Relaxed structures from a DFT study of interstitial Fe in Nb2O5 (C2/c)

They can include metastable forms and reference structures, such as a clean host or a free molecule. Learned potentials proposed many of the starting structures, and made any amorphous part.

A periodic cell (FeNb20O50, charge +4, net moment 2 μB), relaxed in HSE06 with forces of up to 0.16 eV/Å left:
71
Lattice="6.3972 -7.3394 0.0298 -7.8231 -2.4465 5.3619 -4.9713 -7.3394 -5.4214" pbc="T T T"
Nb -3.516 -11.001 -4.081
O -5.311 -6.801 -4.056
Nb -0.752 -13.512 -4.02
Nb -3.51 -6.341 -3.943
O -1.73 -15.007 -3.372
O -1.725 -10.118 -3.387
O 2.076 -11.807 -3.015
O -4.21 -9.49 -2.871
O -0.759 -12.499 -2.556
O -7.144 -10.062 -2.625
O -0.75 -7.599 -2.611
O -3.25 -11.902 -2.079
O -3.275 -6.952 -2.045
O 3.131 -9.426 -1.94
Nb -4.099 -13.462 -1.454
Nb -1.449 -10.977 -1.35
Nb -7.817 -8.599 -1.406
Nb -4.254 -8.555 -1.357
O -6.051 -7.919 -1.366
Nb -1.411 -6.045 -1.382
Nb 2.162 -10.928 -1.315
O 0.359 -10.367 -1.298
O 0.377 -5.415 -1.306
Nb 2.137 -6.101 -1.239
O -6.036 -12.888 -1.15
O -8.835 -11.921 -0.757
O -2.524 -14.379 -0.704
O -2.459 -9.445 -0.72
O 3.998 -6.965 -0.661
O -2.461 -4.552 -0.728
O -4.956 -10.048 -0.167
O -4.936 -5.191 -0.213
O 1.469 -2.716 -0.158
O 1.495 -7.598 -0.099
O -5.044 -14.887 -0.036
O -1.663 -11.997 0.115
O -7.845 -9.579 0.084
O -1.459 -7.066 0.094
O -1.436 -2.174 0.136
O -7.61 -14.225 0.231
Fe -5.993 -13.499 0.649
O -10.351 -10.155 0.614
O -3.956 -2.811 0.626
O -4.286 -12.653 0.733
O -3.953 -7.67 0.666
O 2.542 -5.192 0.676
O -6.711 -11.84 1.334
Nb -8.523 -11.072 1.307
O -0.348 -9.259 1.304
Nb -2.107 -8.537 1.288
O -6.78 -6.8 1.307
Nb -8.552 -6.19 1.325
Nb -4.98 -6.152 1.27
Nb -2.1 -3.691 1.296
Nb -4.906 -10.819 1.422
Nb 1.438 -8.654 1.362
O -0.334 -4.347 1.368
O -3.178 -10.115 1.983
O -9.588 -7.699 1.987
O -3.11 -5.248 2.029
O 0.704 -7.083 2.512
O -5.633 -4.655 2.499
O -5.749 -9.495 2.562
O -2.136 -7.612 2.805
O -8.622 -5.15 2.761
O -4.668 -2.118 3.328
O -4.621 -7.019 3.411
Nb -2.983 -6.074 3.877
Nb -2.838 -10.96 4.049
O -1.054 -10.342 4.024
Nb -5.675 -3.654 3.971

A periodic cell (FeNb20O50, charge +3, net moment 5 μB), relaxed in HSE06 with forces of up to 0.14 eV/Å left:
71
Lattice="6.3972 -7.3394 0.0298 -7.8231 -2.4465 5.3619 -4.9713 -7.3394 -5.4214" pbc="T T T"
Nb -3.515 -11.017 -4.083
O -5.313 -6.774 -4.056
Nb -0.758 -13.514 -4.047
Nb -3.486 -6.333 -3.973
O -1.737 -15.013 -3.378
O -1.715 -10.117 -3.406
O 2.112 -11.879 -2.887
O -4.205 -9.493 -2.875
O -0.754 -12.482 -2.591
O -7.144 -10.06 -2.608
O -0.751 -7.595 -2.604
O -3.25 -11.904 -2.057
O -3.254 -6.968 -2.041
O 3.152 -9.432 -1.944
Nb -4.145 -13.442 -1.419
Nb -1.439 -10.975 -1.36
Nb -7.83 -8.569 -1.399
Nb -4.251 -8.541 -1.37
O -6.05 -7.912 -1.378
Nb -1.417 -6.035 -1.377
Nb 2.166 -10.918 -1.27
O 0.366 -10.344 -1.323
Nb 2.145 -6.096 -1.276
O 0.371 -5.424 -1.324
O -6.061 -12.896 -1.219
O -8.826 -11.907 -0.767
O -2.509 -14.361 -0.706
O -2.454 -9.448 -0.725
O 3.977 -6.984 -0.664
O -2.446 -4.547 -0.705
O -4.949 -10.048 -0.179
O -4.944 -5.176 -0.187
O 1.473 -2.73 -0.159
O 1.477 -7.608 -0.107
O -4.988 -14.928 -0.02
O -7.782 -14.323 0.136
O -1.571 -11.98 0.109
O -7.85 -9.551 0.089
O -1.451 -7.065 0.095
O -1.436 -2.17 0.149
O -10.34 -10.18 0.613
O -4.131 -12.596 0.72
O -3.959 -7.675 0.652
O 2.483 -5.222 0.685
O -3.95 -2.803 0.651
Fe -6.141 -13.539 0.768
O -6.706 -11.768 1.337
Nb -8.533 -11.048 1.306
O -0.348 -9.257 1.315
Nb -2.107 -8.54 1.275
O -6.799 -6.793 1.286
Nb -8.584 -6.159 1.315
Nb -5.002 -6.17 1.277
Nb -2.11 -3.694 1.32
Nb -4.852 -10.858 1.387
Nb 1.436 -8.625 1.367
O -0.338 -4.344 1.37
O -3.156 -10.109 1.987
O -9.578 -7.696 1.992
O -3.133 -5.244 2.001
O 0.713 -7.09 2.548
O -5.645 -4.657 2.503
O -5.71 -9.508 2.558
O -2.147 -7.609 2.784
O -8.601 -5.149 2.775
O -4.665 -2.121 3.343
O -4.647 -7.021 3.37
Nb -2.967 -6.065 3.869
O -1.054 -10.346 4.038
Nb -5.669 -3.658 3.973
Nb -2.841 -10.97 4.057

A periodic cell (FeNb20O50, charge +2, net moment 4 μB), relaxed in HSE06 with forces of up to 0.17 eV/Å left:
71
Lattice="6.3972 -7.3394 0.0298 -7.8231 -2.4465 5.3619 -4.9713 -7.3394 -5.4214" pbc="T T T"
Nb -3.525 -11.033 -4.077
O -5.315 -6.787 -4.051
Nb -0.748 -13.517 -4.046
Nb -3.497 -6.282 -3.992
O -1.739 -15.028 -3.384
O -1.706 -10.118 -3.41
O 2.112 -11.903 -2.858
O -4.204 -9.505 -2.862
O -0.755 -12.49 -2.588
O -7.144 -10.071 -2.598
O -0.751 -7.592 -2.589
O -3.242 -11.898 -2.053
O 3.167 -9.444 -1.957
O -3.251 -6.973 -2.043
Nb -4.146 -13.434 -1.409
Nb -1.428 -10.968 -1.361
Nb -7.834 -8.563 -1.399
Nb -4.243 -8.532 -1.371
O -6.048 -7.914 -1.384
Nb -1.417 -6.044 -1.373
O -6.048 -12.864 -1.312
Nb 2.168 -10.952 -1.302
O 0.365 -10.337 -1.32
Nb 2.159 -6.082 -1.294
O 0.369 -5.43 -1.331
O -8.824 -11.907 -0.751
O -2.487 -14.357 -0.705
O -2.449 -9.445 -0.723
O 3.952 -7.012 -0.664
O -2.445 -4.551 -0.706
O -4.941 -10.046 -0.172
O -4.939 -5.173 -0.175
O -4.982 -14.925 -0.05
O 1.46 -7.615 -0.112
O 1.477 -2.727 -0.145
O -7.88 -14.435 0.074
O -1.524 -11.972 0.107
O -7.852 -9.54 0.093
O -1.453 -7.063 0.103
O -1.439 -2.178 0.154
O -10.342 -10.157 0.627
Fe -6.224 -13.493 0.677
O -4.035 -12.57 0.71
O -3.96 -7.675 0.651
O 2.448 -5.239 0.699
O -3.942 -2.799 0.668
O -6.713 -11.714 1.35
Nb -8.54 -11.037 1.312
O -0.352 -9.248 1.332
Nb -2.113 -8.548 1.288
O -6.788 -6.786 1.289
Nb -4.991 -6.166 1.294
Nb -8.579 -6.147 1.315
Nb -2.139 -3.708 1.333
Nb -4.848 -10.891 1.38
Nb 1.447 -8.623 1.355
O -0.349 -4.341 1.358
O -3.153 -10.106 1.992
O -9.574 -7.685 1.99
O -3.156 -5.247 2
O -5.654 -4.646 2.518
O -5.687 -9.512 2.56
O 0.736 -7.088 2.561
O -2.155 -7.602 2.786
O -8.58 -5.151 2.786
O -4.666 -7.018 3.356
O -4.664 -2.125 3.362
Nb -2.936 -6.065 3.922
O -1.061 -10.344 4.049
Nb -5.676 -3.652 3.989
Nb -2.854 -10.985 4.063

A periodic cell (FeNb20O50, charge +1, net moment 3 μB), relaxed in HSE06 with forces of up to 0.14 eV/Å left:
71
Lattice="6.3972 -7.3394 0.0298 -7.8231 -2.4465 5.3619 -4.9713 -7.3394 -5.4214" pbc="T T T"
Nb -3.53 -11.032 -4.076
Nb -0.744 -13.505 -4.048
O -5.328 -6.796 -4.042
Nb -3.515 -6.261 -4
O -1.727 -15.022 -3.389
O -1.739 -10.124 -3.396
O 2.122 -11.901 -2.861
O -4.218 -9.515 -2.861
O -0.746 -12.489 -2.581
O -7.14 -10.067 -2.615
O -0.778 -7.595 -2.58
O -3.231 -11.9 -2.053
O 3.153 -9.443 -1.969
O -3.267 -6.988 -2.035
Nb -4.132 -13.431 -1.39
Nb -1.427 -10.972 -1.356
Nb -7.823 -8.572 -1.405
Nb -4.248 -8.556 -1.359
O -6.046 -7.914 -1.376
Nb -1.427 -6.069 -1.366
O -6.029 -12.834 -1.346
Nb 2.17 -10.957 -1.297
O 0.371 -10.341 -1.318
Nb 2.154 -6.072 -1.299
O 0.353 -5.431 -1.33
O -8.838 -11.906 -0.757
O -2.465 -14.376 -0.722
O -2.438 -9.448 -0.713
O 3.964 -6.995 -0.655
O -2.452 -4.553 -0.705
O -4.936 -10.071 -0.2
O -4.936 -5.177 -0.17
O -5 -14.957 -0.079
O 1.468 -7.606 -0.115
O 1.469 -2.726 -0.145
O -7.827 -14.392 0.112
O -1.501 -11.974 0.108
O -7.866 -9.544 0.086
O -1.464 -7.067 0.109
O -1.451 -2.181 0.129
O -10.369 -10.153 0.617
Fe -6.096 -13.35 0.687
O -3.977 -12.654 0.651
O -3.961 -7.688 0.666
O 2.46 -5.223 0.709
O -3.946 -2.797 0.661
Nb -8.592 -11.04 1.31
O -0.344 -9.24 1.333
Nb -2.135 -8.585 1.32
O -6.779 -6.786 1.286
Nb -8.593 -6.156 1.314
Nb -4.985 -6.174 1.302
O -0.354 -4.346 1.349
Nb -2.144 -3.715 1.319
O -6.807 -11.69 1.378
Nb -4.901 -10.917 1.374
Nb 1.442 -8.61 1.357
O -3.108 -10.102 2.016
O -9.582 -7.695 1.979
O -3.159 -5.239 1.994
O -5.665 -4.645 2.513
O -5.676 -9.478 2.57
O 0.755 -7.096 2.567
O -2.151 -7.595 2.801
O -8.584 -5.162 2.787
O -4.655 -6.998 3.366
O -4.665 -2.132 3.351
Nb -2.861 -10.972 4.043
O -1.064 -10.348 4.044
Nb -2.912 -6.076 3.952
Nb -5.675 -3.652 3.983

A periodic cell (FeNb20O50, net moment 2 μB), relaxed in HSE06 with forces of up to 0.15 eV/Å left:
71
Lattice="6.3972 -7.3394 0.0298 -7.8231 -2.4465 5.3619 -4.9713 -7.3394 -5.4214" pbc="T T T"
Nb -0.746 -13.502 -4.063
Nb -3.528 -11.034 -4.062
O -5.334 -6.798 -4.057
Nb -3.536 -6.214 -3.974
O -1.733 -15.023 -3.394
O -1.761 -10.123 -3.396
O -4.233 -9.52 -2.858
O 2.177 -11.945 -2.836
O -0.74 -12.492 -2.591
O -7.138 -10.062 -2.623
O -0.759 -7.597 -2.577
O -3.226 -11.907 -2.044
O 3.16 -9.435 -1.979
O -3.241 -7.013 -2.023
Nb -4.154 -13.46 -1.373
O -6.049 -12.813 -1.355
Nb -1.45 -10.989 -1.367
O 0.356 -10.344 -1.356
Nb -7.818 -8.564 -1.411
Nb -4.245 -8.564 -1.351
O -6.036 -7.909 -1.371
Nb -1.439 -6.071 -1.364
Nb 2.149 -10.93 -1.276
Nb 2.146 -6.065 -1.305
O 0.352 -5.431 -1.33
O -8.847 -11.909 -0.763
O -2.43 -14.364 -0.734
O -2.443 -9.442 -0.699
O 3.961 -6.998 -0.667
O -2.438 -4.554 -0.698
O -4.929 -10.081 -0.194
O -4.943 -5.166 -0.165
O -4.953 -14.939 -0.113
O 1.464 -7.61 -0.122
O 1.457 -2.729 -0.134
O -7.832 -14.387 0.114
O -1.483 -11.975 0.113
O -7.863 -9.534 0.079
O -1.457 -7.063 0.115
O -1.45 -2.181 0.126
O -10.357 -10.157 0.612
Fe -6.062 -13.372 0.728
O -3.961 -12.653 0.656
O -3.962 -7.684 0.671
O 2.449 -5.228 0.702
O -3.941 -2.797 0.654
O -6.829 -11.699 1.337
Nb -8.618 -11.026 1.304
O -0.351 -9.248 1.328
Nb -2.141 -8.594 1.313
O -6.769 -6.79 1.296
Nb -4.989 -6.166 1.311
Nb -8.591 -6.148 1.312
Nb -2.14 -3.72 1.315
Nb -4.922 -10.93 1.386
Nb 1.434 -8.598 1.361
O -0.358 -4.356 1.355
O -3.116 -10.1 2.019
O -9.556 -7.69 1.976
O -3.162 -5.238 1.99
O -5.661 -4.64 2.53
O -5.692 -9.486 2.568
O 0.741 -7.104 2.555
O -2.157 -7.595 2.797
O -8.575 -5.158 2.791
O -4.667 -2.129 3.349
O -4.665 -7.003 3.359
Nb -2.9 -6.071 3.948
Nb -2.86 -10.971 4.038
O -1.065 -10.342 4.046
Nb -5.67 -3.641 4.006

A periodic cell (FeNb20O50, charge +6), relaxed in HSE06 with forces of up to 0.14 eV/Å left:
71
Lattice="6.3972 -7.3394 0.0298 -7.8231 -2.4465 5.3619 -4.9713 -7.3394 -5.4214" pbc="T T T"
Nb -0.757 -13.648 -4.244
O 1.041 -14.096 -4.065
Nb -3.53 -6.142 -4.064
Nb -3.594 -11.108 -4.05
O -1.727 -15.033 -3.418
O -1.683 -10.172 -3.4
O 2.135 -11.96 -2.796
O -4.221 -9.541 -2.801
O -7.061 -10.073 -2.616
O -0.785 -7.652 -2.514
O -0.654 -12.687 -2.278
O -3.158 -11.872 -2.054
O 3.161 -9.431 -2.061
O -3.276 -7.002 -2.023
Nb -1.507 -10.671 -1.555
Nb -7.894 -8.744 -1.485
Nb -4.227 -13.377 -1.367
Nb 2.215 -10.87 -1.386
Nb -4.318 -8.502 -1.372
O -6.125 -7.703 -1.427
O 0.276 -5.447 -1.363
O -5.981 -12.723 -1.327
O 0.316 -10.369 -1.297
Nb -1.526 -6.145 -1.318
Nb 1.968 -6.206 -1.222
O -2.082 -14.265 -0.707
O -8.844 -11.891 -0.713
Fe -6.726 -5.967 -0.75
O -2.616 -4.595 -0.658
O -2.469 -9.383 -0.638
O 3.962 -7.007 -0.607
O -5.244 -5.479 -0.391
O -4.976 -9.97 -0.152
O -4.724 -14.889 -0.125
O -1.322 -12.067 -0.073
O 1.395 -7.674 -0.11
O 1.45 -2.734 -0.093
O -7.833 -9.505 0.128
O -1.529 -2.228 0.08
O -7.843 -14.357 0.213
O -1.507 -7.055 0.197
O -3.828 -12.509 0.664
O -10.348 -10.106 0.676
O -4.015 -7.641 0.711
O 2.434 -5.264 0.722
O -4.043 -2.845 0.683
O -6.746 -6.647 1.107
O -6.737 -11.646 1.325
Nb -8.518 -10.96 1.289
Nb -4.975 -10.956 1.336
O -0.407 -4.383 1.31
Nb -2.187 -3.725 1.268
O -0.417 -9.24 1.413
Nb 1.357 -8.67 1.416
Nb -2.19 -8.547 1.426
Nb -8.697 -6.161 1.383
Nb -4.884 -6.305 1.732
O -9.579 -7.674 2.043
O -3.249 -5.237 1.995
O -3.17 -10.095 2.052
O -5.705 -4.593 2.539
O -5.677 -9.515 2.58
O 0.784 -7.086 2.624
O -8.507 -5.152 2.825
O -2.236 -7.552 2.909
O -4.761 -7.021 3.435
O -4.662 -2.108 3.388
Nb -2.793 -10.986 4.006
O -1.064 -10.307 4.122
Nb -5.699 -3.723 4.092
Nb -2.78 -6.05 4.159

A periodic cell (FeNb20O50, charge +6, net moment 2 μB), relaxed in HSE06 with forces of up to 0.15 eV/Å left:
71
Lattice="6.3972 -7.3394 0.0298 -7.8231 -2.4465 5.3619 -4.9713 -7.3394 -5.4214" pbc="T T T"
Nb -0.767 -13.683 -4.324
O -5.373 -6.765 -4.068
Nb -3.545 -6.152 -4.074
Nb -3.547 -11.094 -4.034
O -1.725 -15.024 -3.421
O -1.701 -10.17 -3.348
O 2.132 -11.979 -2.813
O -4.223 -9.546 -2.776
O -7.045 -10.051 -2.614
O -0.78 -7.635 -2.52
O -0.663 -12.663 -2.31
O -3.111 -11.916 -2.054
O 3.149 -9.472 -2.043
O -3.271 -7.01 -2.013
Nb -1.496 -10.71 -1.465
Nb -7.924 -8.756 -1.487
Nb -4.228 -13.404 -1.383
Nb 2.179 -10.937 -1.373
O 0.261 -5.418 -1.393
O -5.981 -12.735 -1.327
O 0.316 -10.342 -1.341
Nb -4.292 -8.518 -1.344
O -6.118 -7.693 -1.342
Nb -1.54 -6.153 -1.31
Nb 1.953 -6.139 -1.264
O -2.133 -14.255 -0.723
O -8.853 -11.897 -0.715
O 3.976 -7.008 -0.655
O -2.475 -9.383 -0.626
Fe -6.745 -6.08 -0.619
O -2.588 -4.596 -0.645
O -5.204 -5.381 -0.289
O -4.754 -14.915 -0.147
O -4.978 -9.982 -0.133
O 1.417 -7.629 -0.135
O 1.454 -2.728 -0.082
O -1.325 -12.042 0.019
O -7.869 -9.512 0.115
O -1.502 -2.198 0.091
O -7.838 -14.363 0.212
O -1.488 -7.053 0.205
O -3.874 -12.524 0.684
O -10.362 -10.119 0.678
O -3.977 -7.645 0.721
O 2.446 -5.255 0.688
O -4.021 -2.822 0.685
O -6.756 -6.691 1.064
Nb -2.129 -3.673 1.25
O -6.769 -11.656 1.314
Nb -8.554 -10.987 1.313
O -0.371 -4.361 1.333
Nb -5.021 -10.947 1.37
O -0.405 -9.236 1.375
Nb 1.369 -8.656 1.367
Nb -2.185 -8.556 1.439
Nb -8.771 -6.139 1.368
Nb -4.784 -6.202 1.649
O -3.169 -10.11 2.048
O -9.601 -7.674 2.022
O -3.191 -5.21 1.997
O -5.715 -4.603 2.543
O -5.696 -9.507 2.563
O 0.773 -7.086 2.598
O -8.49 -5.184 2.842
O -2.225 -7.559 2.918
O -4.766 -6.996 3.365
O -4.673 -2.109 3.369
Nb -2.793 -11.021 3.96
O -1.074 -10.312 4.102
Nb -5.705 -3.722 4.085
Nb -2.782 -6.053 4.161

A periodic cell (FeNb20O50, charge +6, net moment 4 μB), relaxed in HSE06:
71
Lattice="6.3972 -7.3394 0.0298 -7.8231 -2.4465 5.3619 -4.9713 -7.3394 -5.4214" pbc="T T T"
Nb -0.735 -13.597 -4.1
O -5.348 -6.795 -4.066
Nb -3.541 -6.141 -4.051
Nb -3.571 -11.114 -4.014
O -1.723 -15.055 -3.419
O -1.705 -10.202 -3.349
O 2.173 -11.977 -2.812
O -4.221 -9.537 -2.775
O -7.05 -10.094 -2.575
O -0.772 -7.645 -2.515
O -0.62 -12.691 -2.3
O -3.19 -11.899 -2.044
O 3.154 -9.482 -1.998
O -3.232 -7.017 -1.986
Nb -1.472 -10.753 -1.48
Nb -7.935 -8.779 -1.451
Nb -4.245 -13.403 -1.388
Nb 2.177 -10.954 -1.352
Nb -1.486 -6.096 -1.369
O 0.347 -5.47 -1.425
O -6.015 -12.781 -1.333
O 0.324 -10.334 -1.329
Nb -4.278 -8.528 -1.33
O -6.115 -7.718 -1.347
Nb 2.074 -6.139 -1.233
O -2.137 -14.282 -0.732
O -8.867 -11.916 -0.704
Fe -6.772 -6.077 -0.711
O -2.54 -4.601 -0.655
O -2.451 -9.413 -0.616
O 3.98 -7.006 -0.563
O -5.191 -5.382 -0.281
O -4.75 -14.923 -0.122
O -4.992 -10.005 -0.135
O 1.431 -7.654 -0.132
O 1.442 -2.739 -0.06
O -1.33 -12.061 0.011
O -7.856 -14.392 0.218
O -7.848 -9.53 0.152
O -1.411 -6.996 0.205
O -1.466 -2.227 0.179
O -3.872 -12.519 0.676
O -10.353 -10.131 0.693
O -3.958 -7.659 0.721
O 2.441 -5.27 0.7
O -3.998 -2.843 0.694
O -6.767 -6.688 1.077
O -6.801 -11.697 1.315
Nb -8.597 -10.994 1.315
Nb -5.072 -11.026 1.332
Nb -2.055 -8.409 1.34
O -0.38 -4.41 1.346
Nb -2.14 -3.723 1.306
O -0.383 -9.265 1.394
Nb 1.418 -8.653 1.368
Nb -8.715 -6.107 1.387
Nb -4.841 -6.214 1.589
O -9.555 -7.664 2.044
O -3.224 -5.235 1.988
O -3.198 -10.086 2.058
O -5.48 -9.54 2.58
O 0.777 -7.105 2.602
O -5.725 -4.635 2.568
O -8.547 -5.084 2.812
O -2.202 -7.572 2.896
O -4.725 -7.007 3.377
O -4.67 -2.135 3.401
Nb -2.857 -10.985 4.119
O -1.099 -10.332 4.133
Nb -5.742 -3.731 4.096
Nb -2.836 -6.08 4.165

A periodic cell (FeNb20O50, charge +2), relaxed in HSE06:
71
Lattice="6.3972 -7.3394 0.0298 -7.8231 -2.4465 5.3619 -4.9713 -7.3394 -5.4214" pbc="T T T"
Nb -3.533 -11.026 -4.072
Nb -0.75 -13.502 -4.035
O -5.324 -6.788 -4.041
Nb -3.527 -6.234 -4.013
O -1.734 -15.015 -3.383
O -1.736 -10.117 -3.387
O 2.116 -11.841 -2.948
O -4.222 -9.517 -2.848
O -0.758 -12.496 -2.563
O -7.148 -10.064 -2.618
O -0.749 -7.598 -2.596
O -3.242 -11.904 -2.057
O 3.135 -9.439 -1.956
O -3.261 -6.976 -2.049
Nb -4.123 -13.461 -1.422
Nb -1.442 -10.974 -1.353
Nb -7.818 -8.582 -1.413
Nb -4.235 -8.532 -1.365
O -6.044 -7.92 -1.366
Nb -1.423 -6.073 -1.371
O -6.026 -12.828 -1.251
Nb 2.164 -10.962 -1.321
O 0.358 -10.362 -1.305
Nb 2.159 -6.078 -1.298
O 0.367 -5.438 -1.326
O -8.843 -11.91 -0.752
O -2.478 -14.363 -0.715
O -2.455 -9.447 -0.714
O 3.978 -6.976 -0.659
O -2.461 -4.557 -0.722
O -4.944 -10.06 -0.151
O -4.931 -5.189 -0.186
O -5.001 -14.945 -0.129
O 1.483 -7.605 -0.113
O 1.464 -2.714 -0.133
O -1.578 -11.983 0.119
O -7.861 -9.55 0.083
O -1.47 -7.073 0.1
O -1.458 -2.182 0.127
O -7.726 -14.326 0.186
Fe -5.962 -13.434 0.631
O -10.361 -10.136 0.632
O -3.958 -2.802 0.648
O -4.116 -12.637 0.719
O -3.953 -7.681 0.668
O 2.492 -5.209 0.692
O -6.763 -11.765 1.32
Nb -8.571 -11.048 1.302
O -0.362 -9.237 1.322
Nb -2.147 -8.579 1.324
Nb 1.438 -8.629 1.346
O -6.759 -6.787 1.322
Nb -8.544 -6.175 1.323
Nb -4.951 -6.15 1.31
Nb -2.143 -3.715 1.312
Nb -4.94 -10.947 1.375
O -0.355 -4.348 1.354
O -3.176 -10.119 1.993
O -9.578 -7.686 1.967
O -3.148 -5.238 2
O 0.726 -7.075 2.526
O -5.655 -4.639 2.518
O -5.692 -9.514 2.561
O -2.155 -7.593 2.807
O -8.598 -5.156 2.776
O -4.674 -2.119 3.346
O -4.633 -7.011 3.394
Nb -2.864 -10.971 4.044
O -1.07 -10.349 4.033
Nb -2.898 -6.081 3.997
Nb -5.676 -3.645 3.989

A periodic cell (FeNb20O50, charge +2, net moment 4 μB), relaxed in HSE06 with forces of up to 0.23 eV/Å left:
71
Lattice="6.3972 -7.3394 0.0298 -7.8231 -2.4465 5.3619 -4.9713 -7.3394 -5.4214" pbc="T T T"
Nb -0.757 -13.512 -4.055
Nb -3.525 -11.027 -4.076
O -5.327 -6.781 -4.06
Nb -3.508 -6.284 -4.013
O -1.738 -15.015 -3.39
O -1.731 -10.121 -3.393
O -4.222 -9.516 -2.861
O 2.144 -11.912 -2.844
O -0.75 -12.485 -2.594
O -7.143 -10.063 -2.61
O -0.772 -7.584 -2.589
O -3.245 -11.912 -2.056
O 3.147 -9.441 -1.961
O -3.255 -6.983 -2.044
Nb -4.133 -13.464 -1.426
Nb -1.436 -10.98 -1.361
Nb -7.823 -8.572 -1.413
Nb -4.239 -8.532 -1.375
O -6.044 -7.912 -1.378
Nb -1.427 -6.055 -1.37
Nb 2.17 -10.939 -1.275
O 0.363 -10.353 -1.313
Nb 2.148 -6.08 -1.292
O 0.363 -5.428 -1.326
O -6.037 -12.88 -1.242
O -8.834 -11.9 -0.76
O -2.481 -14.354 -0.724
O -2.456 -9.456 -0.72
O 3.972 -6.99 -0.664
O -2.453 -4.549 -0.697
O -4.953 -10.049 -0.173
O -4.947 -5.185 -0.18
O -4.944 -14.973 -0.081
O 1.474 -7.614 -0.122
O 1.467 -2.727 -0.144
O -7.82 -14.353 0.107
O -1.536 -11.985 0.108
O -7.871 -9.534 0.081
O -1.463 -7.07 0.095
O -1.45 -2.182 0.135
O -10.361 -10.175 0.614
O -4.052 -12.586 0.71
O -3.956 -7.684 0.652
O 2.468 -5.226 0.69
O -3.952 -2.805 0.66
Fe -6.037 -13.41 0.799
Nb -8.584 -11.034 1.312
O -0.354 -9.25 1.315
Nb -2.135 -8.574 1.298
Nb 1.435 -8.628 1.349
O -6.777 -6.794 1.305
Nb -8.562 -6.164 1.318
Nb -4.972 -6.167 1.295
Nb -2.129 -3.715 1.321
O -6.762 -11.638 1.406
Nb -4.896 -10.904 1.369
O -0.349 -4.353 1.359
O -3.159 -10.11 1.996
O -9.573 -7.687 1.977
O -3.153 -5.239 1.982
O 0.718 -7.088 2.528
O -5.656 -4.651 2.509
O -5.671 -9.487 2.557
O -2.154 -7.601 2.78
O -8.588 -5.155 2.781
O -4.674 -2.12 3.338
O -4.65 -7.012 3.37
Nb -2.937 -6.085 3.942
Nb -2.854 -10.974 4.048
O -1.061 -10.352 4.034
Nb -5.666 -3.656 3.978

A periodic cell (FeNb20O50, charge +4, net moment 4 μB), relaxed in HSE06 with forces of up to 0.19 eV/Å left:
71
Lattice="6.3972 -7.3394 0.0298 -7.8231 -2.4465 5.3619 -4.9713 -7.3394 -5.4214" pbc="T T T"
Nb -3.517 -11 -4.089
Nb -0.757 -13.508 -4.031
O -5.307 -6.801 -4.048
Nb -3.509 -6.36 -3.905
O -1.723 -15.001 -3.369
O -1.722 -10.116 -3.387
O 2.11 -11.886 -2.884
O -4.211 -9.492 -2.876
O -0.756 -12.493 -2.567
O -7.139 -10.056 -2.615
O -0.746 -7.605 -2.609
O -3.253 -11.904 -2.089
O -3.262 -6.974 -2.034
O 3.135 -9.424 -1.946
Nb -4.136 -13.433 -1.462
Nb -1.442 -10.978 -1.352
Nb -7.835 -8.582 -1.395
Nb -4.265 -8.572 -1.351
O -6.057 -7.921 -1.36
Nb -1.4 -6.029 -1.375
O -6.051 -12.861 -1.317
Nb 2.167 -10.923 -1.276
O 0.355 -10.362 -1.293
Nb 2.164 -6.075 -1.257
O 0.387 -5.416 -1.31
O -8.831 -11.915 -0.769
O -2.553 -14.384 -0.692
O -2.461 -9.454 -0.724
O 4.003 -6.964 -0.669
O -2.444 -4.552 -0.711
O -4.96 -10.061 -0.171
O -4.942 -5.189 -0.183
O 1.473 -2.712 -0.163
O 1.507 -7.592 -0.101
O -5.092 -14.866 0.006
O -1.665 -12.007 0.107
O -7.841 -9.579 0.088
O -1.449 -7.062 0.098
O -1.43 -2.164 0.139
O -7.627 -14.222 0.223
O -10.347 -10.158 0.617
O -3.942 -2.808 0.646
Fe -6.044 -13.501 0.73
O -4.299 -12.639 0.721
O -3.952 -7.681 0.657
O 2.54 -5.192 0.669
O -6.709 -11.862 1.323
Nb -8.549 -11.059 1.303
O -0.341 -9.262 1.299
Nb -2.097 -8.531 1.275
O -6.794 -6.818 1.303
Nb -8.558 -6.195 1.314
Nb -4.99 -6.174 1.28
O -0.327 -4.343 1.349
Nb -2.091 -3.665 1.3
Nb -4.883 -10.809 1.434
Nb 1.439 -8.636 1.357
O -3.169 -10.121 1.978
O -9.586 -7.71 1.993
O -3.117 -5.245 2.008
O 0.713 -7.095 2.523
O -5.642 -4.662 2.495
O -5.753 -9.499 2.556
O -2.147 -7.636 2.804
O -8.626 -5.154 2.753
O -4.661 -2.121 3.333
O -4.619 -7.021 3.387
Nb -2.933 -6.022 3.825
Nb -2.834 -10.961 4.041
O -1.053 -10.343 4.02
Nb -5.671 -3.658 3.96
